Simulation summary

Crystal	Symmetry	Case	Functional	Remark	Result	experiment
BaPdCdGa	R3m	on the lattice of BaPdInGa	DFT-HSE06	without LO-TO splitting	maximum zone-center phonon frequency (no LO-TO splitting) 169 cm^-1	-
C₂N₄Si	#224	-	N12-SX	-	calculated energy gap 5.75 eV	-
Al₂As₂Ga₃Sb₃	#160	-	r²SCAN+D3(BJ)	-	effective mass of electrons 0.10 m_0	-
BrCdHO	#186	-	PET-OMAD-S (machine-learned potential)	-	lowest ω_opt(Γ) (< 0 if imaginary) 32.87 cm^-1	-
Al₂AsGaP₂	#119	+1.5% biaxial strain in the (001) plane	mBEEF	-	volume 21.5 Å^3/atom	-
AuCaO₂	#12	-	DFT-r2SCAN	-	volume 14.1 Å^3/atom	-
Ba₂NiZn	#160	-	vdW-DF3-opt2	-	average DOS within approximately ±0.2 eV of the Fermi level 0.791 states/eV per atom; Fermi velocity averaged over the Fermi surface 3.032 10⁵ m/s	-
rocksalt SeZn	-	-	DFT-HSE06	without LO-TO splitting	maximum zone-center phonon frequency (no LO-TO splitting) 34 cm^-1	SeZn (zinc blende, F-43m): highest zone-centre phonon 205 cm⁻¹ (powder, 300 K, Raman scattering)